* Al2AgNi (P4/mmm), neutral nickel antisite on the silver site (Ni_Ag), calculated in a cell of 32 atoms: r2SCAN density of states within about 0.4 eV of the Fermi level 0.294 states/eV per atom
* Ba2OFAt (C2/m), neutral Ba vacancy (5-fold site), 30-atom cell, from the pure elements: PBEsol defect formation energy 8.03 eV
* Sn2Pt9Sb (P4/mmm), neutral tin self-interstitial (Sn_i), calculated in a cell of 24 atoms: r2SCAN density of states within about 0.4 eV of the Fermi level 0.538 states/eV per atom
* ZnHgSSe (Pm), (010) slab, 6.0 Å slab: Stillinger-Weber (force field) surface energy 0.77 J/m²
* Fe3V (Fmmm): r2SCAN (remark: doubtful) density of states within about 0.4 eV of the Fermi level 0.533 states/eV per atom, spin polarisation near the Fermi level -42.04 %, largest spin moment on one atom 2.535 μB
* LaCu2GaGe (P4/nmm), (100) surface, 8.4 Å film: r2SCAN calculated band gap 0.00 eV
* wurtzite indium arsenide (P6_3mc), silver at the indium position (Ag_In), 1 out of 18: r2SCAN (remark: doubtful) substitution energy 2.18 eV
* InPd2S3 (P-3m1), tin at the indium position (Sn_In), 1 out of 6: r2SCAN+rVV10 substitution energy 0.45 eV
* AlCo3Si5 (C2/c): r2SCAN lattice constant a 12.01 Å, lattice constant b 5.357 Å, lattice constant c 7.593 Å, density 4.941 g/cm³, mean distance to the nearest neighbour 2.302 Å, β of the conventional cell 108.7 °
* RuTiSi (Pnma), arsenic at the silicon position (As_Si), 1 out of 8: HSE06 density of states within about 0.4 eV of the Fermi level 0.285 states/eV per atom
* Ru5VTa2 (Pbam), neutral vanadium vacancy defect (Va_V), calculated in a cell of 32 atoms: PBEsol density of states within about 0.4 eV of the Fermi level 0.686 states/eV per atom
* SnHgCs2Te4 (I-42m): LDA hole mass (harmonic mean over directions) 0.491 m_e
* Cu2MnO5 (C2/m), neutral copper antisite on the manganese site (Cu_Mn), calculated in a cell of 32 atoms: r2SCAN mean outward shift of the defect site's first shell of neighbours 0.152 Å, largest shift of a host atom 0.473 Å
* Mg2Pt3Pd8 (P-1), (010) surface, 17.7 Å film: r2SCAN calculated band gap 0.00 eV
* CuNi2Hf (I4/mmm), (100) slab, 7.5 Å slab: LDA density of states within about 0.2 eV of the Fermi level 0.857 states/eV per atom
* CaOCl (C2/m), two-dimensional structure, 1L: r2SCAN+D3(BJ) cleavage energy 0.22 J/m²
* Ni2LaMgP2 (P-3m1), lithium at the magnesium position (Li_Mg), 1 out of 4: r2SCAN density of states within about 0.4 eV of the Fermi level 0.460 states/eV per atom
* Bi2Sc2La2P (I4/mmm), (100) slab, 9.7 Å slab: PET-MAD-S 1.6 (machine-learned potential) surface energy 0.86 J/m²
* GaNb4Te6Se2 (Imm2), neutral selenium vacancy defect (Vac_Se), calculated in a cell of 26 atoms: r2SCAN mean outward shift of the defect site's first shell of neighbours -0.228 Å, largest shift of a host atom 0.265 Å
* Al4In2AsSb5 (P1), zinc at the indium position (Zn_In) (next to 1 As and 3 Sb), 1 out of 4: SevenNet-0 (machine-learned potential) substitution energy -0.10 eV
* CsKMg2Sb2 (P4mm): PET-MAD-S 1.6 (machine-learned potential) elastic constant C44 9.81 GPa, Poisson's ratio (Hill average) 0.218, longitudinal speed of sound in a polycrystal 3.118 km/s, transverse speed of sound in a polycrystal 1.873 km/s, elastic Debye temperature 189.4 K
* D019 GaFe3: LDA net spin moment of the cell 39.71 μB, largest spin moment on one atom 2.255 μB [measured: GaFe3 (Fm-3m): ordered moment 2.5 μB (for Fe)]
* tin sesquioxide (R-3), two-dimensional structure, layer count 2: sX-LDA ionization potential 5.82 eV
* RbNa5As2 (P3m1): PBEsol volume 28.3 Å³ per atom